Computed values

Sc2BN3 in P3m1, No. 156 | WC | orientationally averaged effective hole mass (harmonic average) 1.833 m_e
In2S3 in R-3m, No. 166 | PET-OMat-S+D3(BJ) (machine-learned potential) (remark: without LO-TO splitting) | maximum zone-center phonon frequency (no LO-TO splitting) 292 cm^-1; vs expt.: In2S3 (beta, I41/amd): highest zone-centre phonon = 368 cm⁻¹ (300 K, Raman)
CdSnSe2 in P4mm, No. 99 | rev-vdW-DF2 (remark: doubtful) | D(E) averaged from about 0.2 eV below to about 0.2 eV above EF 0.228 states/eV per atom
SnWO5 in Pm, No. 6 | WC | theoretical band gap 0.4 eV
Zn2NBr, two-dimensional (2D) nanosheet, under an in-plane biaxial strain of -2% | PET-OMat-S (machine-learned potential) (remark: without LO-TO splitting) | maximum zone-center phonon frequency (no LO-TO splitting) 582 cm^-1
Ta2O5 in I4/mmm, No. 139, 1.5 GPa | PBE (remark: doubtful) | orientationally averaged effective hole mass (harmonic average) 1.534 m_e
Ge2Si in I-4m2, No. 119, -2% (110) biaxial strain | r²SCAN | mean atomic volume 21 Å³/atom
TiReSe4 in P2_1/m, No. 11 | PBE+D3(BJ) | average Ti-site bond length (8 nearest neighbors) 2.731 Å
TaWMo2N4 in P3m1, No. 156 | PET-OMat-S (machine-learned potential) | bulk modulus 347 GPa
cubic double perovskite Ba2CaMoO6, -1.5% (001) biaxial strain | SCAN | E_strain 6.460 meV/atom | avg. in-plane stress (+ = tension) -4.461 GPa
Na2LiF3 in P-3m1, No. 164, +2% (0001) biaxial strain | PBE | E_strain 2.235 meV/atom | avg. in-plane stress (+ = tension) 1.941 GPa
ZrNbCu2 in Amm2 | PBEsol (remark: doubtful: it includes the strain energy of another functional's geometry) | enthalpy of formation 0.1 eV atom⁻¹
InGaSSe in P3m1, No. 156 | GW (G0W0@PBE) | theoretical direct gap Eg,dir 1.466 eV
ordered Hf0.5Ti0.5Se2 in Pc, No. 7 | SevenNet-0 (machine-learned potential) | mean atomic volume 23 Å³/atom
TlNiO3 in Pnma | PBE+U | net magnetic moment μ 0.2 Bohr magnetons per atom
RhCu5Al2 in R-3m, No. 166 | BLYP | enthalpy of formation -0.2 eV atom⁻¹
Li3GaAs2Mo2O14 in P-1, No. 2 | MACE-MPA-0 (machine-learned potential) (remark: without LO-TO splitting) | maximum zone-center phonon frequency (no LO-TO splitting) 899 cm^-1
Ga3PAs2 in Imm2, -2.25% uniaxial strain along [001] | r²SCAN | E_strain 3.184 meV/atom | longitudinal stress in uniaxial tension (+) or compression (−) -2.028 GPa
ordered In0.8Ga0.2Bi in R3m, No. 160 | PBE (remark: doubtful) | D(E) averaged from about 0.2 eV below to about 0.2 eV above EF 0.134 states/eV per atom
LaBiFe2O6 in R3, No. 146, +1% (0001) biaxial strain | LDA | maximum spin magnetic moment on a single atom 3.870 μ_B
ScAlO3 in C2/m, No. 12, +1.6% (001) biaxial strain | PBEsol | mean atomic volume 11 Å³/atom; vs expt.: unstrained ScAlO3 (Pnma): volume = 9.30 Å³/atom (283 K, diffraction)
novgorodovaite (CaCH2O3Cl), -1% (001) biaxial strain | PBEsol | lattice parameter a 9.676 Å | unit-cell parameter b 7.184 Å | lattice constant c 6.893 Å | ρ_calc 2.500 g/cm3 | mean nearest-neighbour distance 1.407 Å | minimum first-shell distance around O 1.001 Å; vs expt.: CaCH2O3Cl (C2/m): b = 7.38 Å (single crystal, 297 K, single-crystal X-ray diffraction, on the paper's own axes)
Nb2C in P-3m1, No. 164, +1% (0001) biaxial strain | WC | D(E) averaged from about 0.2 eV below to about 0.2 eV above EF 0.507 states/eV per atom
Zr4CN3 in R-3m, No. 166, +2.4% (0001) biaxial strain | PBEsol | D(E) averaged from about 0.2 eV below to about 0.2 eV above EF 0.310 states/eV per atom | E_strain 20.34 meV/atom | avg. in-plane stress (+ = tension) 11.17 GPa